First-principles data

YBi2O4Br [P4/mmm] by GGA-PBEsol -> atomic volume 17.0 Å^3/atom; vs measured: volume 17.10 Å³/atom (diffraction)
BaPdCdGa [R3m], -2% uniaxial strain along [0001] by HSE -> calculated bandgap energy 0.00 eV
tetragonal perovskite barium plumbate, +1% equibiaxial strain in (100) by r²SCAN -> c lattice constant 8.794 Å, mass per unit volume 8.179 g/cm3, mean NN distance 2.292 Å, minimum distance from Ba to its nearest neighbors 2.785 Å, longest Ba bond length in the first coordination shell 3.038 Å, lattice strain Δd/d0 of the (100) planes -0.862 %; vs measured: unstrained BaPbO3 (perovskite type): density 8.352 g/cm³ (X-ray cell volume)
Cs2SiCl6 [Fm-3m] by CAM-B3LYP -> calculated min. direct gap 7.891 eV
sodium cobalt fluoride (NaCoF6) [R-3], with the lattice vectors of NaIrF6 by GGA-PBEsol (remark: doubtful: it relaxed to a cell whose proportions differ from the given one's by over 8%) -> DOS near EF (about ±0.2 eV) 0.977 states/eV per atom, spin polarization near EF -100 %
yttrium scandium nitride (YScN2) [C2/m] by GGA-PBEsol -> lowest optical-branch frequency at the BZ center (negative for an imaginary mode) 61.80 cm-1
intermetallic Pd2Al3Sn [Pn-3m] by GGA-PBEsol -> polycrystalline shear wave velocity 2.537 km s⁻¹, θD^el 322.6 K
Hf2Zr2C [P4/mmm] by GGA-PBEsol -> C44 65.79 GPa, ħω_p (directional average) 3.889 eV, Drude plasma frequency for light polarized in the basal plane 3.894 eV, ħω_p,c 3.879 eV, mean ρ0 × λ over crystal directions 11.23 10⁻¹⁶ Ω m², ρλ perpendicular to the c-axis 11.40 10⁻¹⁶ Ω m²
Li2TlPO4 [I-42m] by HSE (remark: without LO-TO splitting) -> highest phonon wavenumber at q = 0 (without LO–TO splitting) 1000 cm-1
intermetallic MgAg2Cu [I4/mmm], +2.4% equibiaxial strain in (110) by PET-OMAD-S (machine-learned potential) -> atomic volume 16.1 Å^3/atom
intermetallic Ca2GaSn [Amm2] by r²SCAN -> formation energy from the elements -0.68 eV per atom
indium vanadate-III, -1.5% equibiaxial strain in (100) by GGA-PBEsol -> atomic volume 13.3 Å^3/atom; vs measured: unstrained InVO4 (Cmcm): volume 13.53 Å³/atom (diffraction)
Na2GeN2 [I4/mmm], -0.75% equibiaxial strain in (100) by CHGNet 0.3.0 (machine-learned potential) -> atomic volume 15.5 Å^3/atom
TiZrHfTeSe5 [P1] by BEEF-vdW -> formation energy from the elements -1.16 eV per atom
intermetallic Ti3Zn2Ga [P4/mmm], +1.5% biaxial strain parallel to (001), zero out-of-plane strain by HISS -> DOS near EF (about ±0.2 eV) 0.611 states/eV per atom, strain-induced change in total energy 6.078 meV per atom, average of the two in-plane principal stresses (tension taken as positive) 3.886 GPa
GeSiN2O [Cm] by r²SCAN -> lowest optical-branch frequency at the BZ center (negative for an imaginary mode) 216.2 cm-1, mean phonon thermal conductivity κph at a temperature of 300 K 70.74 W/m·K, Tr(κL)/3 at 300 K with zero isotopic mass variance 75.95 W/m·K